Li2GeO3 (Cmc21) by r²SCAN => volume per atom 10.6 A^3/atom; vs lab value: volume 10.66 Å³/atom (diffraction)
PbSe, sheet, +0.5% uniaxial strain in its plane, at right angles to a shortest lattice vector by PBEsol => theoretical min. direct gap 1.134 eV
ordered Y3Ga0.5Al0.5C (P4/mmm) by r²SCAN (remark: doubtful) => near-Fermi-level density of states (DOS, window half-width ≈ 0.2 eV) 0.137 states/eV per atom
alpha-GeTe by rVV10 => lattice parameter along the a axis 4.271 Å, cell parameter along the c axis 11.14 Å, density ρ 5.667 g/cm³, avg. NN distance r_NN 2.875 Å; vs lab value: a = 4.162, c = 10.672 Å (polycrystal, 295 K, XRD), density 6.2 g/cm³ (approximate)
MgZnNBr (R3m) by r²SCAN+D3(BJ) => theoretical band-gap energy 1.74 eV
Ti2AlN MAX phase, ε_biax = +0.5% in the (10-10) plane by PBE => theoretical band-gap energy 0.00 eV; vs lab value: unstrained Ti2AlN (MAX phase, P63/mmc): band gap 0 eV (a metal, no gap)
BaSrLaRuO6 (R3), -3% biaxial strain in the (0001) plane by SevenNet-l3i5+D3(BJ) (machine-learned potential) => elastic strain energy 9.879 meV/atom, average in-plane stress (tensile positive) -2.425 GPa
Ga5AlAsSb5 (Cm) by PBEsol (remark: doubtful: it includes the strain energy of another functional's geometry) => formation energy -0.13 eV/atom
TiFe3O6 (R3) by PBE+U => magnetic moment per atom 0.40 μB/atom
Sr3SiSe (P3m1), at 1 GPa by PBE => volume per atom 33.6 A^3/atom
B-Ta2O5, under an applied pressure of 2 GPa by r²SCAN => volume per atom 11.8 A^3/atom; vs lab value: Ta2O5 (Pmmm) at ambient pressure: volume 12.73 Å³/atom (diffraction)
WCrB8 (C2/m), +1.6% biaxial strain in the (010) plane by PBEsol => near-Fermi-level density of states (DOS, window half-width ≈ 0.2 eV) 0.107 states/eV per atom, elastic strain energy 9.861 meV/atom, average in-plane stress (tensile positive) 12.26 GPa